Calculated properties

With r2SCAN+rVV10, we obtain for Mn_V in CuPd₂V (Fmmm) (1 in 8) a DOS within ~0.4 eV of EF of 0.656 states/eV per atom, a spin polarisation in the vicinity of the Fermi level of -5.43 %, a total spin moment ms of the cell of 2.12 μ_B and a maximum spin magnetic moment on a single atom of 4.192 μ_B.

As measured, BiPu (Fm-3m) has an ordered moment of 0.5 μB (for Pu). With DFT-LDA, we obtain for NaCl-type BiPu a DOS within ~0.4 eV of EF of 4.030 states/eV per atom, a spin polarisation in the vicinity of the Fermi level of 92.93 % and a maximum spin magnetic moment on a single atom of 4.921 μ_B.